First-principles data

formula & space group & system & theory & remark & result & lab value \\
\hline
NbMoCN & P3m1 & -2.4% biaxial strain in the (0001) plane & AM05 & - & density of states within about 0.2 eV of the Fermi level 0.234 states/eV per atom; energy relative to the unstrained cell 27.63 meV/atom; mean in-plane stress, positive in tension -18.21 GPa & - \\
Zr5CuPb3 & P63/mcm & at 0.5 GPa & GGA-PBE & - & density of states within about 0.4 eV of the Fermi level 0.783 states/eV per atom & - \\
CaHfO₆SrZr & F4̄3m & - & HSE06@PBE & - & calculated smallest direct gap 5.385 eV & - \\
titania(B) & - & (001) plane strained biaxially by -1% & GFN1-xTB (tight binding) & - & calculated smallest direct gap 2.133 eV & unstrained TiO2 (anatase, I41/amd): smallest direct gap 3.98 eV (experiment quoted from earlier work) \\
Mo₅N₆Ti & P3̄m1 & - & SevenNet-l3i5 (machine-learned potential) & without LO-TO splitting & highest zone-center phonon 579 cm⁻¹ & - \\
MnNi₂Pd & Pmmm & - & LDA & - & magnetic moment 0.00 μB per atom & - \\
wurtzite AlN & P63mc & - & GW (G0W0@PBE) & - & calculated band gap 5.62 eV & band gap 6.1 eV \\
AlLaO₆SnTi & F4̄3m & [111] axis strained uniaxially by -1% & MACE-MPA-0+D3(BJ) (machine-learned potential) & - & energy relative to the unstrained cell 0.297 meV/atom; uniaxial stress, positive in tension -2.952 GPa & - \\
PtS₄Sn & P3̄m1 & (0001) plane strained biaxially by +1% & r2SCAN+rVV10 & - & volume 21.1 Å³ per atom & - \\
B2 AlIr & Pm3̄m & pressure: 1.5 GPa & revTPSS & - & mean Fermi velocity 4.841 10⁵ m/s & - \\
Y2GaAl3N6 & Cm & - & HSE06@PBE & - & calculated smallest direct gap 3.433 eV & - \\
zirconium titanate & Pc & [100] axis strained uniaxially by -0.75% & GGA-PBEsol & - & volume 10.8 Å³ per atom & - \\
Cd₃HgS₃Se & Pm & [001] axis strained uniaxially by +1.5% & GGA-PBEsol & - & lattice constant a 6.792 Å; lattice constant b 4.153 Å; lattice constant c 7.349 Å; density 5.712 g/cm³; mean distance to the nearest neighbour 2.547 Å; shortest distance from Hg to its first shell of neighbours 2.538 Å & - \\
GeSe₂Sn & P4/mmm & - & LDA & - & formation energy -0.30 eV per atom & - \\
Ca₃GeS & Imma & [010] axis strained uniaxially by -3% & GGA-PBEsol & - & volume 27.0 Å³ per atom & - \\
LaNdO₃ & P3m1 & - & MACE-MPA-0 (machine-learned potential) & - & shear modulus (Hill average) 37.63 GPa; Young's modulus (Hill average) 102.0 GPa; elastic constant C11 198.8 GPa; elastic constant C12 118.5 GPa; elastic constant C13 81.24 GPa; elastic constant C33 134.9 GPa & - \\